First-principles data

Task: estimate the r2SCAN result for Ba2ScOsO6 in Fm-3m.
Answer: D$_{calc}$ 7.41 g/cm^3, decomposition energy (negative if stable) -119 meV/atom and atomization energy per atom 6.12 eV/atom

Q: What does r2SCAN+U give for AlCrLa$_2$O$_6$ in #148?
A: The V/N is 11.3 Å^3/atom.

Q: What does r2SCAN give for magnesium aluminum oxide in #13?
A: The D$_{calc}$ is 3.64 g/cm^3, the decomposition energy (negative if stable) is 30 meV/atom and the atomization energy per atom is 6.12 eV/atom.
Experimentally, MgAl2O4 (Fd-3m) has a cohesive energy of 6.101 eV per atom. Experimentally, MgAl2O4 (spinel, Fd-3m) has a density of 3.58 g/cm³ (transparent ceramic).

Q: What does r2SCAN give for the (110) surface of CdMgS$_4$Zn$_2$ in #121?
A: The specific surface energy is 0.55 J/m2.

Task: estimate the r2SCAN result for the (02$\bar{2}$1) surface of Al$_3$O$_8$V$_3$ in #160 (remark: may be polar).
Answer: specific surface energy 1.82 J/m2

Task: estimate the HSE06 result for Ag$_3$As$_3$In$_2$O$_{12}$ in #167.
Answer: net magnetic moment μ 0.00 μ_B/atom

Task: estimate the r2SCAN result for Ga$_2$Ho$_3$Ni$_6$ in #229.
Answer: V/N 15.4 Å^3/atom

Q: What does r2SCAN give for Sr5(AsO4)3Cl in P63/m?
A: The V/N is 15.7 Å^3/atom.
Experiment gives it a volume of 15.61 Å³/atom (298 K, diffraction).